{"compound": "sodium dititanate (Na₂Ti₂O₅)", "space_group": "C2/m, No. 12", "method": "PBEsol+DMFT", "largest lasting moment of a d shell in the paramagnet [μB]": 0.000, "largest instantaneous moment of a d shell [μB]": 1.209}
{"compound": "RbYSSe", "space_group": "R3m", "method": "PET-OMAD-S+D3(BJ) (machine-learned potential)", "elastic constant C44 [GPa]": 33.35, "Poisson's ratio (Hill average)": 0.245, "longitudinal speed of sound in a polycrystal [km/s]": 4.373, "transverse speed of sound in a polycrystal [km/s]": 2.541, "elastic Debye temperature [K]": 280.7}
{"compound": "LaAu₂Si₂", "space_group": "I4/mmm, No. 139", "method": "DFT (PBEsol)", "volume [Å³/atom]": 19, "expt.": "volume = 19.15 Å³/atom (diffraction)"}
{"compound": "GaAl₂N₃", "space_group": "Imm2, No. 44", "method": "hybrid DFT (HSE06)", "calculated band gap [eV]": 4.5, "expt.": "GaAl2N3 (alloy, P63mc): band gap = 4.87 eV (film, optical transmittance and reflectance)"}
{"compound": "InAl₃P₂As₂", "space_group": "R3m, No. 160", "method": "hybrid DFT (HSE06)", "volume [Å³/atom]": 23}
{"compound": "Hf₃MoN₄", "space_group": "Pmm2, No. 25", "method": "DFT (r2SCAN)", "calculated band gap [eV]": 0.0}
{"compound": "WO3", "space_group": "Pbcn", "system": "-1% uniaxial strain along [100]", "method": "hybrid DFT (HSE06)", "calculated smallest direct gap [eV]": 2.689, "energy relative to the unstrained cell [meV/atom]": -0.580, "uniaxial stress, positive in tension [GPa]": 1.232, "expt.": "unstrained WO3 (P21/c): smallest direct gap = 3.5 eV (direct optical gap, photoelectrochemical)"}
{"compound": "Cs₂KCl₃", "space_group": "P3̄m1, No. 164", "method": "DFT (r2SCAN)", "calculated smallest direct gap [eV]": 5.495}